PtRhB2 (I-4m2), at 1.5 GPa / PBEsol / V/N: 13 A^3/atom
Rb4TeSe (P4/mmm) / LDA / V/N: 43 A^3/atom
Zn2NiCu (P4/mmm) / rMS-RPBEl / V/N: 12 A^3/atom
MgZnSSe (Pmm2) / HSE06 / V/N: 23 A^3/atom
BiO$_{2}$ (C2/c), -0.8% uniaxial strain along [100] / PET-OMat-S (machine-learned potential) / V/N: 15 A^3/atom [measured: unstrained BiO2 (C2/c): volume 13.98 Å³/atom (diffraction)]
GaBNP (P3m1), at 4 GPa / PBEsol / V/N: 11 A^3/atom
NaAlAsH (P6$_{3}$mc), at 3 GPa / rSCAN / V/N: 17 A^3/atom
Ti$_{3}$TaNb$_{2}$W$_{3}$Al$_{3}$ (Imm2) / SevenNet-0 (machine-learned potential) / V/N: 17 A^3/atom